[r2SCAN meta-GGA] Ta2W3CN4 (P3m1, #156): phonon contribution to the basal-plane electrical resistivity at 300 K = 48.11 μΩ-cm, phonon-limited electrical resistivity ρc at 300 K = 89.25 μΩ-cm, λ = 1.020, electron mean free path (EMFP) at 300 K = 3.137 nm
[r2SCAN meta-GGA] NbRuSi (P4/nmm, #129): phonon contribution to the basal-plane electrical resistivity at 300 K = 32.65 μΩ-cm, phonon-limited electrical resistivity ρc at 300 K = 76.41 μΩ-cm, λ = 0.645, electron mean free path (EMFP) at 300 K = 2.922 nm
[r2SCAN meta-GGA] CuNiSb (P4/nmm, #129), lattice fixed to that of RhNiSb: phonon contribution to the basal-plane electrical resistivity at 300 K = 18.03 μΩ-cm, phonon-limited electrical resistivity ρc at 300 K = 19.05 μΩ-cm, λ = 0.405, electron mean free path (EMFP) at 300 K = 6.130 nm
[r2SCAN meta-GGA] V3W5 (P4/mmm, #123), lattice fixed to that of Ta3W5: phonon contribution to the basal-plane electrical resistivity at 300 K = 8.675 μΩ-cm, phonon-limited electrical resistivity ρc at 300 K = 12.68 μΩ-cm, λ = 0.299, electron mean free path (EMFP) at 300 K = 10.91 nm
[DFT (PBEsol)] V2W2CN (I-4m2, #119), lattice fixed to that of Ti2W2CN: phonon contribution to the basal-plane electrical resistivity at 300 K = 64.62 μΩ-cm, phonon-limited electrical resistivity ρc at 300 K = 77.35 μΩ-cm, λ = 0.867, electron mean free path (EMFP) at 300 K = 1.794 nm
[DFT (PBEsol)] C14 Be2V (P63/mmc): phonon contribution to the basal-plane electrical resistivity at 300 K = 41.93 μΩ-cm, phonon-limited electrical resistivity ρc at 300 K = 21.34 μΩ-cm, λ = 0.161, electron mean free path (EMFP) at 300 K = 8.630 nm
[DFT (PBEsol)] Y3NiAl3Ge2 (P-62m, #189): phonon contribution to the basal-plane electrical resistivity at 300 K = 36.82 μΩ-cm, phonon-limited electrical resistivity ρc at 300 K = 53.51 μΩ-cm, λ = 0.335, electron mean free path (EMFP) at 300 K = 6.167 nm
[r2SCAN meta-GGA] B2 RuAl (Pm-3m), -3.6% uniaxial strain along [001]: phonon contribution to the basal-plane electrical resistivity at 300 K = 6.593 μΩ-cm, phonon-limited electrical resistivity ρc at 300 K = 6.194 μΩ-cm, λ = 0.375, electron mean free path (EMFP) at 300 K = 9.361 nm [experiment: unstrained RuAl (Pm-3m): resistivity = 14.3 μΩ cm (polycrystal, 300 K, van der Pauw)]
[r2SCAN meta-GGA] Ti5VAu2 (P-4m2, #115): phonon contribution to the basal-plane electrical resistivity at 300 K = 33.25 μΩ-cm, phonon-limited electrical resistivity ρc at 300 K = 54.01 μΩ-cm, λ = 0.315, electron mean free path (EMFP) at 300 K = 4.670 nm
[r2SCAN meta-GGA] Zr4N2AsSb (P-6m2, #187): phonon contribution to the basal-plane electrical resistivity at 300 K = 47.40 μΩ-cm, phonon-limited electrical resistivity ρc at 300 K = 51.62 μΩ-cm, λ = 0.673, electron mean free path (EMFP) at 300 K = 5.773 nm
[r2SCAN meta-GGA] Y3IrAg2 (P-3m1, #164): phonon contribution to the basal-plane electrical resistivity at 300 K = 19.94 μΩ-cm, phonon-limited electrical resistivity ρc at 300 K = 21.02 μΩ-cm, λ = 0.383, electron mean free path (EMFP) at 300 K = 6.264 nm
[DFT (PBEsol)] PtCu (P4/mmm, #123): phonon contribution to the basal-plane electrical resistivity at 300 K = 6.753 μΩ-cm, phonon-limited electrical resistivity ρc at 300 K = 6.798 μΩ-cm, λ = 0.276, electron mean free path (EMFP) at 300 K = 13.36 nm